Calculated properties

[RPBE] cubic rhenium trioxide: volume per atom = 13.9 Å^3/atom; vs experimental value: volume 13.02 Å³/atom (diffraction)
[GFN1-xTB (tight binding)] wurtzite silicon carbide, at 20 GPa: volume per atom = 10.4 Å^3/atom; vs experimental value: SiC (P63mc) at ambient pressure: volume 10.34 Å³/atom (diffraction)
[PW91] Ru3Zr in Pm-3m: volume per atom = 15.6 Å^3/atom
[r²SCAN] Al4PAs3 in R3m: volume per atom = 22.2 Å^3/atom
[SevenNet-l3i5 (machine-learned potential)] fcc strontium: volume per atom = 54.8 Å^3/atom; vs experimental value: volume 56.32 Å³/atom (diffraction)
[PET-OMat-S (machine-learned potential)] rock salt lead selenide in Fm-3m, +2.4% uniaxial strain along [001]: volume per atom = 30.6 Å^3/atom; vs experimental value: unstrained PbSe (Fm-3m): volume 28.71 Å³/atom (diffraction)
[GGA-PBEsol] AlVN2 in P-4m2: volume per atom = 10.8 Å^3/atom
[GGA-PBEsol] zinc blende indium phosphide, +1.5% biaxial strain in the (111) plane: volume per atom = 25.9 Å^3/atom; vs experimental value: unstrained InP (F-43m): volume 25.03 Å³/atom (diffraction)
[PET-OMAD-S (machine-learned potential)] cubic gallium phosphide: volume per atom = 20.1 Å^3/atom; vs experimental value: volume 20.24 Å³/atom (diffraction)
[PET-OMAD-S (machine-learned potential)] antifluorite sodium oxide, at 10 GPa: volume per atom = 12.2 Å^3/atom; vs experimental value: Na2O (Fm-3m) at ambient pressure: volume 14.25 Å³/atom (diffraction)
[MEAM (force field)] wurtzite aluminum nitride, at 6 GPa: volume per atom = 10.2 Å^3/atom; vs experimental value: AlN (P63mc) at ambient pressure: volume 10.43 Å³/atom (diffraction)
[GGA-PBEsol] MoHfN in P3m1: volume per atom = 13.5 Å^3/atom